Calculated properties

| Formula | Space group | Case | Method | Remark | Result | measured |
|---|---|---|---|---|---|---|
| ordered In0.4Ga0.2Al0.4P | #160 | uniaxially strained by +3.6% along [1-100] | DFT (PBEsol) | doubtful | static dielectric constant 12.7 | - |
| ordered Ge0.25Si0.75 | #10 | ε_biax = +2.4% in the (001) plane | GW (G0W0 from PBE) | doubtful: the step to a band edge, which was taken from another method's bands, may not hold here | computed band gap 0.36 eV | - |
| R-phase bismuth ferrite | - | P = 5 GPa | HSE06 hybrid DFT | - | computed smallest direct gap 3.437 eV; largest spin moment on one atom 3.891 μB | BiFeO3 (R3c) at ambient pressure: ordered moment 3.8 μB (for Fe, approximate) |
| body-centered cubic lithium | - | initial space group I-43d | DFT (PBEsol) | - | volume 20.3 Å³/atom | volume 21.05 Å³/atom (20 K, diffraction) |
| Mg4HfN4 | P-43m | - | DFT (PBEsol) | - | computed smallest direct gap 2.715 eV | - |
| TaW2 | Fmmm | +1.5% biaxial strain in the (001) plane | DFT (PBE) | - | lattice constant a 3.264 Å; lattice constant b 4.642 Å; lattice constant c 13.43 Å; density 17.90 g/cm³; mean distance to the nearest neighbour 2.743 Å; shortest distance from Ta to its first shell of neighbours 2.798 Å | - |
| AlBN2 | #160 | uniaxially strained by +0.5% along [0001] | DFT (PBEsol) | - | mean transverse strain -0.081 % | - |
| NiAg3 | #25 | - | PET-OMat-S (machine-learned potential) | - | bulk modulus 107 GPa | - |
| WSTe | #187 | uniaxially strained by +1.2% along [11-20] | DFT-LDA | - | computed band gap 0.00 eV | - |
| Hf2ZrVO8 | #12 | - | r2SCAN+rVV10 | doubtful: the gap is so narrow that the bands may be crossed or inverted | computed band gap 0.12 eV | - |
| LuCuCr3O8 | P3m1 | - | r2SCAN meta-GGA | - | net magnetic moment 0.46 μB/atom | - |
| Na2Mn3GaO8 | #15 | - | PBE+U | - | largest spin moment on one atom 3.920 μB | - |
| Mg3GaAlO6 | R3m | +1% uniaxial strain along [0001] | r2SCAN meta-GGA | - | energy relative to the unstrained cell 0.766 meV/atom; uniaxial stress, positive in tension 2.276 GPa | - |
| ordered Al0.5Ga0.5VSe4 | #5 | ε_biax = +0.75% in the (001) plane | DFT (PBEsol) | - | energy relative to the unstrained cell 0.417 meV/atom; mean in-plane stress, positive in tension 0.344 GPa | - |
| siderite (FeCO3) | R-3c | +0.8% biaxial strain in the (0001) plane | DFT (PBE) | - | net magnetic moment 0.80 μB/atom | - |
| ordered Ta0.5Nb0.5Ru3 | #123 | uniaxially strained by +0.75% along [100] | r2SCAN meta-GGA | - | density of states within about 0.2 eV of the Fermi level 1.103 states/eV per atom; uniaxial stress, positive in tension 1.855 GPa | - |